First-principles data

1. o-B3Ni4: HSEsol unit cell dimension a 11.741 Å, length of lattice vector b 2.947 Å, c-axis lattice parameter 6.446 Å [observed: a = 11.954, b = 2.982, c = 6.568 Å (diffraction, on the paper's own axes)]
2. Ce15B8N25 (R-3c): PBE+D3 unit cell dimension a 14.007 Å, c-axis lattice parameter 20.723 Å [observed: a = 14.5, c = 21.155 Å (diffraction)]
3. L12 ErPt3: rVV10 unit cell dimension a 4.145 Å [observed: a = 4.05 Å (ordered Cu3Au type)]
4. AlB2-type B2Cr: r2SCAN0 Debye temperature 1064 K [observed: Debye temperature = 690 K (calorimetric, corrected for antiferromagnetic magnon contribution, low-temperature heat capacity)]
5. Os2Si3 (Pbcn, no. 60): r2SCAN-L computed band gap 0.9 eV [observed: band gap = 2.3 eV (orthorhombic)]
6. alpha-O8P2Sr3 (R-3m, no. 166): BLYP elastic stiffness c33 148 GPa, elastic stiffness c44 28.0 GPa, elastic stiffness c66 30.5 GPa
7. Mn5O12Si3 (Ia-3d, no. 230): HSEsol V/N 10 A^3/atom [observed: volume = 10.40 Å³/atom (diffraction)]
8. AuSe (C2/m, no. 12): LAK formation energy per atom -0.2 eV/atom [observed: formation enthalpy = -7.95 kJ/mol (powder, 298.15 K, Knudsen effusion vapour pressure)]